r2SCAN+rVV10 gives rhombohedral sodium calcium antimonide Na4CaSb2 (space group #166) a CBM effective mass of 0.13 mₑ.
DFT (r2SCAN) predicts that orthorhombic Au4Ca4AsP3 (space group #44) has a heat of formation of -1.01 eV/atom.
PET-MAD-S 1.6 (machine-learned potential) gives TaNb4N5 (space group P-6m2) an elastic tensor component C44 of 204.8 GPa, a Poisson's ratio (Voigt–Reuss–Hill average) of 0.195, a longitudinal wave speed c_L in a polycrystal of 7.571 km s⁻¹, a v_t (polycrystal) of 4.659 km s⁻¹ and a θ_D from elastic constants of 690.1 K.
hybrid DFT (HSE06) gives InB4NP4 (space group R3m) a heat of formation of -0.35 eV/atom.
MS-PBEl predicts that orthorhombic Mg-Rh-Ga compound Mg3RhGa2 (space group #71) has a heat of formation of -0.36 eV/atom.
MACE-MPA-0 (machine-learned potential) predicts that hexagonal Ti-Co-Ga compound Ti3Co2Ga3 (space group #189) has a Hill-averaged shear modulus G_H of 67.07 GPa, a Hill Young's modulus E_H of 174.2 GPa, an elastic tensor component C11 of 251.4 GPa, an elastic tensor component C12 of 116.3 GPa, an elastic tensor component C13 of 103.4 GPa and an elastic tensor component C33 of 176.2 GPa.
DFT (PBEsol) predicts that trigonal Cd2ZnSeTe2 (space group #156) has a heat of formation of -0.39 eV/atom.
EAM (force field) gives Pd4Ag3Au (space group R-3m) an average volume per atom of 15.7 Å^3/atom.
LAK predicts that Ga2Al2BP5 (space group R3m) (on the lattice of Ga2Al2BAs5) has a theoretical electronic band gap of 1.18 eV.
GFN1-xTB (tight binding) predicts that orthorhombic Si7C (space group #38) has an average volume per atom of 19.1 Å^3/atom.
r2SCAN+D3(BJ) gives FeS (space group P4/nmm) (+1% uniaxial strain along [100]) an average volume per atom of 15.7 Å^3/atom. Experimentally, unstrained FeS (P4/nmm) has a volume of 17.03 Å³/atom (298 K, diffraction).
DFT (PBEsol) gives triclinic ordered GaSe0.75S1.25 (space group #1) a CBM effective mass of 0.24 mₑ.
HSE06+D3(BJ) predicts that rhombohedral titanium molybdenum sulfide TiMoS4 (space group #160) has a lowest zone-center optical phonon frequency (negative if imaginary) of 42.51 cm-1.
vdW-DF-cx gives cubic W-Ru-Zn compound WRu2Zn (space group #225) (remark: without LO-TO splitting) a highest phonon wavenumber at q = 0 (without LO–TO splitting) of 247 cm-1.
LDA (VWN) gives ε-SnCu3 (space group #59) ((001) plane strained biaxially by +0.8%) an electronic DOS in a window of about ±0.2 eV centered on the Fermi energy of 0.266 states/eV per atom.
DFT (r2SCAN) predicts that rhombohedral Cs-Na-Au-Bi compound CsNa2Au3Bi2 (space group #166) has an average volume per atom of 30.8 Å^3/atom.